monoclinic Ag₂Ni₃Sn₂ (No. 8), -4.5% (010) biaxial strain, out-of-plane dimension fixed
functional: GGA-PBEsol
DOS within ~0.2 eV of EF: 0.553 states/eV per atom
strain energy: 64.15 meV atom⁻¹
mean in-plane normal stress in the tension-positive convention: -15.83 GPa

monoclinic Cs₃BrI₂ (No. 12)
functional: GGA-PBEsol
electron effective mass: 0.28 m_0

hexagonal MgBeSe₂ (No. 186)
functional: PET-MAD-S 1.6 (machine-learned potential)
formation enthalpy: -1.11 eV per atom

CsCl-type MgPd (Pm-3m)
functional: GGA-PBEsol
ρ: 6.994 g/cc
nearest-neighbor distance averaged over all atoms: 2.722 Å
cell parameter a: 3.143 Å
mean bond length between the Mg site and its 8 nearest neighbours: 2.722 Å
expt.: a = 3.12 Å (B2)

CdI₂, sheet
functional: DFT-LDA
calculated direct gap Eg,dir: 2.494 eV

zinc blende BP, -3% (001) biaxial strain
functional: MACE-MPA-0 (machine-learned potential)
remark: without LO-TO splitting
highest phonon wavenumber at q = 0 (without LO–TO splitting): 517 cm^-1
expt.: unstrained BP (zinc blende, F-43m): highest zone-centre phonon = 794 cm⁻¹ (300 K, Raman scattering)

orthorhombic MgCdGa₂Al₂O₈ (No. 44)
functional: r²SCAN
hole effective mass (harmonic mean over directions): 2.430 m_0

zeta′-Au₅Sn
functional: r²SCAN
DOS within ~0.2 eV of EF: 0.265 states/eV per atom